When KCuF3 (I4/mcm) is measured, the ordered moment is 0.49 μB (for Cu, neutron diffraction). According to LAK, perovskite potassium trifluorocuprate(II) (I4/mcm) has a spin contribution to the Cu magnetic moment of 0.77 μ_B.
When Li2MoO4 (R-3) is measured, the static permittivity is 5.5 (ceramic, microwave frequency, sintered at 540 C). According to B3LYP, lithium orthomolybdate (Li2MoO4) (R-3) has a static dielectric constant κ of 5.3.
According to B3LYP, CaWO4 (I41/a) (on the r2SCAN structure) has a theoretical direct band gap of 6.00 eV.
Measurements on Nb3Sn (Pm-3n) find a = 5.289 Å (Cr3Si type, 75.1 at.% Nb). At the r2SCAN0 level, A15 niobium-three-tin (Pm-3n) shows a unit-cell parameter a of 5.278 Å.
As measured, ZrFe2 (Fd-3m) has an ordered moment of -0.32 μB (single crystal, for Zr, 4.2 K, polarized and unpolarized neutron diffraction) and an ordered moment of 2.11 μB (for Fe, leaving out a diffuse negative magnetisation, at 4.2 K, by polarised neutron diffraction, on a single crystal). At the vdW-DF2 level, C15 ZrFe2 (Fd-3m) shows a spin contribution to the Zr magnetic moment of 0.43 μ_B and a spin contribution to the Fe magnetic moment of 1.91 μ_B.
As measured, Mn7SiO12 (I41/acd) has a = 9.367, c = 18.583 Å (diffraction). At the B3LYP level, braunite Mn7SiO12 shows a unit-cell parameter a of 9.519 Å and a unit-cell edge length c of 18.797 Å.
When Sr2TiO4 (I4/mmm) is measured, the band gap is 3.5 eV (powder, UV-Vis against BaSO4). At the HSEsol level, Ruddlesden-Popper distrontium titanate shows a theoretical band gap of 3.56 eV.
When Cu2SnS3 (Cc) is measured, the volume is 20.06 Å³/atom (293 K, diffraction). At the HSE06+D3 level, mohite (dicopper tin trisulfide) shows an atomic volume of 19.4 Å³ per atom.
According to PET-MAD, harmonic, on a structure that the potential relaxed and DFT didn't, rock-salt LaS (Fm-3m) has a frequency of the q = 0 transverse optical mode of 236 cm⁻¹.
At the optB88-vdW level, Fe2Ge3 (P-4c2) shows a theoretical band gap of 0.15 eV.
According to an optimally tuned hybrid with spin-orbit coupling, In3CuK2Se6 (C2/c) (on the r2SCAN+rVV10 structure) has a theoretical direct band gap of 2.47 eV.
In the lab, Gd2O3 (Ia-3) shows a volume of 15.80 Å³/atom (293 K, diffraction). According to DFT-r2SCAN, cubic gadolinium sesquioxide has an atomic volume of 15.8 Å³ per atom.